## TiSnPtSe₆ (#8), two-dimensional crystal, 1-layer slab
GGA-PBE results
remark: doubtful: it includes the strain energy of another functional's geometry
E_form: -0.58 eV/atom

## (0001)-oriented beta-silicon nitride surface (#176), slab thickness = 5.9 Å
PET-OMat-S (machine-learned potential) results
surface energy σ: 2.61 J m⁻²
measured: Si3N4 (phase not stated): mean surface energy 1.8 J/m² (clean powder)

## (100)-oriented FeNiB₂ surface (#31), slab thickness = 7.7 Å
RPBE results
remark: doubtful
work function: 4.81 eV

## (001)-oriented baddeleyite-type titanium dioxide surface (#14), slab thickness = 9.9 Å
GGA-PBE results
ionization potential: 7.74 eV
measured: TiO2 (P42/mnm): ionisation energy 7.57 eV (single crystal, (001) face, UPS work function plus XPS valence-band edge)

## ZnI₂ (zinc iodide), Se_{I} defect in a sheet, 1 of 24 replaced
r2SCAN meta-GGA results
net spin magnetisation per cell: 1 μB
highest spin magnetic moment among all atomic sites: 0.418 μB

## CdO (Fm-3m)
GGA-PBEsol results
mean atomic volume: 12.9 Å^3/atom
measured: volume 12.94 Å³/atom (diffraction)

## rock-salt TaC (Fm-3m), (110) surface, 6.3 Å film
GGA-PBEsol results
surface energy σ: 3.65 J m⁻²
measured: TaC (phase not stated): mean surface energy 1.29 J/m² (1373 K)

## In₅GaSe₆, neutral v_{In} defect (site 4 of 5) in a sheet, periodic cell with 36 atoms
r2SCAN meta-GGA results
net spin magnetisation per cell: 1 μB
highest spin magnetic moment among all atomic sites: 0.116 μB

## (100)-oriented MgHgZnTe₃ surface (#44), slab thickness = 8.9 Å
GGA-PBEsol results
computed minimum direct energy gap: 1.314 eV

## (100)-oriented PtNi₃ surface (#12), slab thickness = 4.2 Å
GGA-PBE results
N(E) within ~0.2 eV of E_F: 1.829 states/eV per atom
near-E_F spin polarization: -75.00 %
highest spin magnetic moment among all atomic sites: 0.802 μB

## NaLiTa2O6 (R3), Mg substituting for Li, 1 in 4
GGA-PBEsol results
remark: doubtful
energy of substitution: 0.10 eV

## Ni₃Al₅ (#12), neutral v_{Al} defect (next to 6 Al and 6 Ni), aluminum-rich, 32 atoms/cell
PET-OMAD-S (machine-learned potential) results
defect formation energy: 0.93 eV

## TiSi (titanium monosilicide) (#65), (010)-oriented surface, slab thickness = 8.3 Å
GGA-PBEsol results
work function: 3.66 eV

## (100)-oriented Ga₄AlP₅ surface (#82), slab thickness = 17.4 Å
r2SCAN meta-GGA results
ionization potential: 4.90 eV

## BN (boron nitride) (#187), two-dimensional crystal, 3 layers thick
HSE06@PBE results
ionization potential: 6.59 eV

## (010)-oriented InGa₂Al₃N₆ surface (#8), slab thickness = 9.6 Å
GGA-PBEsol results
electron affinity χ: 4.00 eV